First-principles data

In the lab, SbAs (R3m) shows a band gap of 0 eV (metallic, no gap).
Task: estimate the DFT-r2SCAN result for cubic antimony arsenide (Pm-3m, #221).
Answer: computed bandgap energy 0.00 eV

Task: estimate the DFT-PBE result for hexagonal Hf3P2S3 (P-62m, #189) ((0001) biaxial strain, ε_∥ = +1%, ε_⊥ = 0).
Answer: average nearest-neighbour interatomic distance 2.583 Å, minimum first-shell coordination distance d_min of Hf 2.501 Å and largest Hf–ligand distance in the first coordination shell 2.827 Å

Q: What does revPBE give for NbMo2CN2 (P-6m2)?
A: The near-Fermi-level density of states (DOS, window half-width ≈ 0.2 eV) is 0.288 states/eV per atom.

Q: What does TPSS give for tetragonal Co2RuPd2Si5 (P4mm, #99)?
A: The near-Fermi-level density of states (DOS, window half-width ≈ 0.2 eV) is 0.513 states/eV per atom.

In the lab, PtS2 (P-3m1) shows a density of 7.85 g/cm³ (300 K) and a = 3.54, c = 5.02 Å (CdI2 type (C6)).
Task: estimate the r2SCAN+rVV10 result for 1T-platinum disulfide.
Answer: calculated density 7.679 g/cm^3, average nearest-neighbour interatomic distance 2.390 Å, lattice parameter a 3.555 Å, lattice parameter c 5.121 Å and avg. NN distance at the S site (3 neighbors) 2.390 Å

Q: What does r2SCAN+rVV10 give for tetragonal NaMgAs (P4/nmm, #129) ((001) in-plane biaxial strain of -1.5%)?
A: The strain energy per atom is 0.891 meV/atom and the mean in-plane stress (negative in compression) is -1.124 GPa.

Q: What does PBE+D3(BJ) give for trigonal Nb3VSe8 (P3m1, #156) (applied [0001]–[1-100] shear of +1.12%)?
A: The near-Fermi-level density of states (DOS, window half-width ≈ 0.4 eV) is 0.650 states/eV per atom, the spin polarisation near the Fermi level is -8.52 %, the largest single-site spin moment (m_max) is 0.832 Bohr magnetons, the strain energy per atom is 0.156 meV/atom and the shear stress component is 0.217 GPa.

Q: What does DFT-PBEsol give for orthorhombic Re3Rh5 (Pmm2, #25)?
A: The heat of formation is -0.11 eV/atom.

Q: What does DFT-PBE give for Ba2TiNbO6 (P4/mmm)?
A: The cell volume per atom is 13.6 Å3/atom.

Task: estimate the DFT-r2SCAN result for triclinic Rb4NiO3 (P-1, #2).
Answer: largest single-site spin moment (m_max) 1.440 Bohr magnetons

Task: estimate the DFT-PBE result for NbMnP (Pnma) (-3% uniaxial strain along [010]).
Answer: computed bandgap energy 0.00 eV

Experimentally, Cu (Fm-3m) has a volume of 11.79 Å³/atom (293 K, diffraction).
Task: estimate the DFT-r2SCAN result for copper.
Answer: cell volume per atom 11.5 Å3/atom